First-principles data

[PBEsol] Al2NP (P-4m2): formation energy per atom = -0.76 eV atom⁻¹
[PET-MAD-S 1.6 (machine-learned potential)] BaNa4S2I2 (P4/mmm): volume per atom = 34.3 A^3/atom
[PBE] GeSnBr2I2 (R3m): reciprocal of the direction-averaged inverse hole effective mass = 2.009 m0
[LDA] CoGeO3 (C2/c), moments aligned ferromagnetically: maximum site-projected spin moment = 2.580 μB [experiment: CoGeO3 (C2/c): ordered moment = 2.86 μB (single crystal, for Co, 3 K, single-crystal neutron diffraction)]
[vdW-DF-cx] CdMgSe2 (R-3m), lattice fixed to that of MgZnSe2: c33 = 153.2 GPa, c44 = 63.99 GPa
[r2SCAN+rVV10] In2S3 (R-3m), (0001)-plane biaxial strain: -0.75%: volume per atom = 22.2 A^3/atom [experiment: unstrained In2S3 (R-3c): volume = 21.83 Å³/atom (diffraction)]
[MS2] Ca4PSbO (I4mm): computed minimum vertical band gap = 1.601 eV
[r2SCAN] Si (Ia-3), at a pressure of 1.5 GPa: frequency of the lowest Γ-point optical mode (negative values denote imaginary frequencies) = 174.1 cm-1
[vdW-DF] MoWS2Se2 (P-6m2), (0001)-plane biaxial strain: +3% (remark: without LO-TO splitting): top zone-centre optical mode = 405 cm-1
[PBEsol] cubic SnBaO3 (Pm-3m), initial space group R3m: crystal density = 7.141 g/cm3, avg. NN distance rNN = 2.239 Å, a-axis lattice constant = 4.135 Å, shortest distance between tin and a neighbouring atom = 2.068 Å [experiment: density = 7.24 g/cm³, a = 4.116 Å (cubic perovskite)]
[PBEsol] hexagonal NiMg2, (10-10)-plane biaxial strain: -1.2%: average DOS within approximately ±0.4 eV of the Fermi level = 0.484 states/eV per atom, strain energy Es = 2.213 meV per atom, average of the two in-plane principal stresses (tension taken as positive) = -1.831 GPa
[GFN1-xTB (tight binding)] α-Si3N4 (P31c): volume per atom = 11.4 A^3/atom [experiment: volume = 10.49 Å³/atom (diffraction)]
[LDA] RhCo (P4/mmm) (remark: doubtful: a missing or small moment may come from starting with too little spin, or none): average DOS within approximately ±0.4 eV of the Fermi level = 1.753 states/eV per atom
[PBEsol] NiCoFe2 (Pmm2), shear strain of +3.6% between the [001] and [010] directions (remark: doubtful): spin polarisation near the Fermi level = -23.55 %
[PBEsol] CdZn3S3Se (R3m), +2% biaxial strain in the (0001) plane (remark: doubtful): static k value = 10.1
[SevenNet-l3i5 (machine-learned potential)] KSnF3 (Pm-3m): G_Hill = 15.02 GPa, E_Hill = 40.27 GPa, c11 = 84.61 GPa, c12 = 20.92 GPa, c44 = 8.59 GPa, Poisson's ratio (Voigt–Reuss–Hill average) = 0.341
[PBE] SnTi2PbO6 (P4/mmm): computed minimum vertical band gap = 1.313 eV
[GLLB-SC] Ta2O5 (Cmmm) (remark: doubtful): me* = 0.54 m0
[LDA] SnGe3Se4 (Pm), -1% uniaxial strain along [100]: volume per atom = 22.7 A^3/atom
[LAK] ZrWSi4 (P2): average DOS within approximately ±0.4 eV of the Fermi level = 0.243 states/eV per atom
[PBEsol] MoSe2, free-standing 2D crystal, lattice fixed to that of MoS2: EA = 3.82 eV
[PBEsol] VNbHf2O8 (Cmm2), under uniaxial strain of -3% in the [100] direction: longest O–neighbour distance in the first coordination sphere = 2.133 Å, mean lateral strain ε_lat = 0.527 %
[MACE-MPA-0 (machine-learned potential)] CsGeI2Br (P4/mmm) (remark: without LO-TO splitting): top zone-centre optical mode = 63 cm-1
[PBEsol] SiGe (P63/mmc): average DOS within approximately ±0.2 eV of the Fermi level = 0.346 states/eV per atom, average Fermi velocity = 11.72 10⁵ m/s, total-energy difference E − E_I-4m2 = 46.86 meV per atom